DFT results

| Compound | Space group | Case | Theory | Remark | Volume per atom [Å³ per atom] | lab value |
|---|---|---|---|---|---|---|
| SnCu2Co | P-6m2 | - | DFT-r2SCAN | not the ground state; doubtful: the run may have ended in a false, metastable or unconverged electronic or spin state | 16 | - |
| NbLaO4 | P-4m2 | - | MACE-MPA-0 (machine-learned potential) | - | 13 | NbLaO4 (C2/c): volume 13.95 Å³/atom (diffraction) |
| β′-AgZn | Pm-3m | - | CHGNet 0.3.0 (machine-learned potential) | - | 16 | volume 15.72 Å³/atom (diffraction) |
| TiWC2 | P-6m2 | - | DFT-PBE | - | 12 | - |
| SiGe | P-3m1 | -1.5% [0001] uniaxial strain | DFT-PBEsol | - | 21 | - |
| VTaCSi | R3m | - | DFT-PBE | - | 13 | - |
| Fe2BiTiO6 | R3 | -0.75% [0001] uniaxial strain | SevenNet-0 (machine-learned potential) | not the ground state | 12 | - |
| cubic antiperovskite Sr3NSb | - | - | DFT-PBE | - | 28 | - |
| CdGeAs2 | Fdd2 | - | DFT-PBEsol | - | 25 | - |
| Ga2Ru2Th | I4/mmm | - | DFT-PBEsol | - | 18 | - |
| AuCs | Pm-3m | - | PET-OMAD-S (machine-learned potential) | - | 36 | volume 38.71 Å³/atom (diffraction) |
| Co4GeSi3 | P21 | - | DFT-PBEsol | - | 11 | - |
| MoW3O12 | Pmmm | -1% [100] uniaxial strain | CHGNet 0.3.0 (machine-learned potential) | - | 14 | - |
| GeSi3 | P3m1 | under biaxial strain of +3% in the (0001) plane | GFN1-xTB (tight binding) | - | 24 | - |
| Sn4S2SeTe | C2/m | -0.5% biaxial strain in the (100) plane | PET-OMat-S (machine-learned potential) | - | 27 | - |
| rock-salt BaTe | Fm-3m | - | DFT-PBE | - | 45 | volume 42.62 Å³/atom (diffraction) |
| Al4Ga3P4As3 | R3m | - | MACE-MPA-0 (machine-learned potential) | - | 22 | - |
| beta-Ga2O3 | - | under biaxial strain of +1.2% in the (001) plane | GFN1-xTB (tight binding) | - | 11 | unstrained Ga2O3 (C2/m): volume 10.44 Å³/atom (273 K, diffraction) |
| 27R-SiC | - | +1.5% [1-100] uniaxial strain | Tersoff (force field) | - | 10 | unstrained SiC (27-layer polytype, R3m): volume 10.34 Å³/atom (diffraction) |
| WTeMo2O12 | Cm | under biaxial strain of -1.5% in the (001) plane | PET-MAD-S 1.6 (machine-learned potential) | - | 14 | - |
| 3R-InAgO2 | - | under biaxial strain of -0.5% in the (0001) plane | PET-MAD-S 1.6 (machine-learned potential) | - | 15 | unstrained InAgO2 (R-3m): volume 14.63 Å³/atom (diffraction) |
| inverse spinel Fe3O4 | - | under biaxial strain of +1.2% in the (001) plane | SevenNet-0 (machine-learned potential) | not the ground state | 11 | unstrained Fe3O4 (Fd-3m): volume 10.57 Å³/atom (diffraction) |
| WO3 | P4/nmm | - | DFT-PBE | - | 14 | volume 13.83 Å³/atom (diffraction) |
| bcc Ni | - | - | DFT-r2SCAN | - | 11 | Ni (Fm-3m): volume 10.94 Å³/atom (293 K, diffraction) |
| rock-salt HfC | Fm-3m | +1% biaxial strain in the (001) plane | SevenNet-0 (machine-learned potential) | - | 13 | - |
| Lu | P63/mmc | - | DFT-PBEsol | - | 28 | volume 29.50 Å³/atom (diffraction) |
| CsBrF6 | R-3 | -1.5% uniaxial strain along [0001] | PBE+D3(BJ) | - | 18 | unstrained CsBrF6 (R-3): volume 17.48 Å³/atom (diffraction) |
| VTaO4 | Cmmm | - | MACE-MPA-0 (machine-learned potential) | - | 12 | - |
| Zr2Au2In | P4/mbm | - | PET-OMat-S (machine-learned potential) | - | 21 | - |
| Pd2GeSi | Pmn21 | -0.75% biaxial strain in the (001) plane | DFT-PBEsol | - | 15 | - |
| Li2MgSb | P63/mmc | - | DFT-PBEsol | - | 22 | - |
| famatinite-type Cu3AsSe4 | - | under biaxial strain of +1% in the (001) plane | DFT (LDA) | - | 21 | - |